Ta2C (space group Fd-3m) by PET-OMAD-S (machine-learned potential) (remark: doubtful: the cell is unstable against strain in DFT) -> second-order elastic constant C11 220.6 GPa, second-order elastic constant C12 225.2 GPa, second-order elastic constant C44 88.28 GPa
rocksalt chromium(III) nitride by PBEsol (remark: not the ground state) -> cell volume per atom 8.3 Å^3/atom; vs measured: volume 8.92 Å³/atom (diffraction)
rutile-type vanadium difluoride, under biaxial strain of +0.5% in the (001) plane by MACE-MPA-0 (machine-learned potential) (remark: without LO-TO splitting) -> maximum zone-center phonon frequency (no LO-TO splitting) 420 cm^-1
trigonal AlGa₂P₂As (space group P3m1) by PBE -> E_f -0.45 eV atom⁻¹
trigonal CuAl₂ (space group P3̄m1), under biaxial strain of +1.2% in the (0001) plane by PBEsol -> calculated bandgap 0.00 eV; vs measured: unstrained CuAl2 (CuAl2 type, I4/mcm): band gap 0 eV (a metal, no gap)
rhombohedral NbAl₂SrO₆ (space group R32) by SevenNet-0 (machine-learned potential) -> lowest ω_opt(Γ) (< 0 if imaginary) -228.7 cm^-1
cubic caesium lead triiodide (space group Pm3̄m) by PET-OMat-S (machine-learned potential) -> polycrystalline longitudinal sound velocity 2.280 km/s, vt (polycrystal) 1.193 km/s, Debye temperature from elastic wave velocities 106.2 K
monoclinic Nb₆C₅, under biaxial strain of -2.4% in the (001) plane by optB88-vdW -> density of electronic states g(E) within roughly 0.4 eV on either side of the Fermi level 0.327 states/eV per atom
ScInO3 (space group R3c) by PBEsol (remark: doubtful) -> electron band mass 0.39 m₀
rhombohedral Pb₂CGe (space group R3m) by PET-OMAD-S (machine-learned potential) -> cell volume per atom 24.6 Å^3/atom
monoclinic Al₁₆Hf₃Sr₃ (space group C2/m) by rSCAN (remark: doubtful: it includes the strain energy of another functional's geometry) -> E_f -0.20 eV atom⁻¹
monoclinic Co₂PdPtSi₄ (space group Pm), -1% strain applied along the [010] axis by PBE -> cell parameter a 5.323 Å, lattice constant b 3.383 Å, c-axis length 5.960 Å, theoretical density 8.228 g/cm3, mean nearest-neighbour distance 2.325 Å, shortest Pt nearest-neighbour distance 2.435 Å
KRuO4 (space group I41/a) by PBE -> magnetic moment per atom 0.17 μB per atom
monoclinic ordered Sn₀.₁₂₅Ge₀.₈₇₅O (space group Cm) by rVV10 (remark: without LO-TO splitting) -> maximum zone-center phonon frequency (no LO-TO splitting) 631 cm^-1
pre-perovskite PbTiO3 (space group I4/m) by SCAN -> calculated minimum direct energy gap 2.609 eV
orthorhombic MoTa (space group Cmmm) by PBE -> DOS at the Fermi level 0.717 states/eV per atom, mean Fermi speed 6.515 10⁵ m/s, Hill-averaged shear modulus GH 79.83 GPa, Hill-averaged Young's modulus 214.3 GPa, Poisson's ratio (Voigt–Reuss–Hill average) 0.342, polycrystalline longitudinal sound velocity 4.944 km/s